## hexagonal CoCN$_2$ [P6$_3$/mmc, #194]
vdW-DF2 results
density of states within about 0.2 eV of the Fermi energy: 0.441 states/eV per atom

## tetragonal Be$_5$Se$_2$Te$_3$ [I$\bar{4}$m2, #119]
mBJ results
CBM effective mass: 0.45 m_e

## rhombohedral CaIn$_2$TiO$_6$ [R3, #146]
DFT-PBEsol results
CBM effective mass: 0.43 m_e

## tetragonal LiZn$_2$GaS$_4$ [I$\bar{4}$2m, #121]
r²SCAN0 results
theoretical bandgap: 4.79 eV

## rhombohedral Ti$_2$In$_2$N [R$\bar{3}$m, #166]
PET-MAD-S 1.6 (machine-learned potential) results
bulk modulus B: 107 GPa

## chalcopyrite CuAlS$_2$ [I$\bar{4}$2d, #122], +2% uniaxial strain along [001]
DFT-r2SCAN results
remark: without LO-TO splitting
top zone-centre optical mode: 441 cm⁻¹
measured: unstrained CuAlS2 (I-42d): highest zone-centre phonon 446 cm⁻¹ (single crystal, 300 K, Raman scattering)

## tetragonal Ta$_5$Pd$_2$ [I4/mmm, #139]
SOGGA results
atomic volume: 16.6 Å³/atom

## tetragonal Co$_2$Pt$_8$ZnCd [I4/mmm, #139], at 10 GPa
DFT-r2SCAN results
density of states within about 0.4 eV of the Fermi energy: 0.634 states/eV per atom
spin polarisation in the vicinity of the Fermi level: -31.72 %
maximum site-projected spin moment: 2.209 μ_B

## monoclinic Si$_2$GeGa [Cm, #8]
DFT-PBEsol results
remark: doubtful
average band velocity magnitude at E$_F$: 8.522 10⁵ m/s

## ilmenite CdSnO3 [R-3], -1.2% biaxial strain in the (10-10) plane
DFT-PBEsol results
atomic volume: 12.8 Å³/atom

## tetragonal CaLaRu$_2$Sn$_2$ [P4mm, #99]
HSE12s results
atomic volume: 24.3 Å³/atom

## trigonal CsYCdI$_6$ [P312, #149]
vdW-DF3-opt2 results
remark: doubtful: it relaxed to a cell whose proportions differ from the given one's by over 8%
atomic volume: 47.5 Å³/atom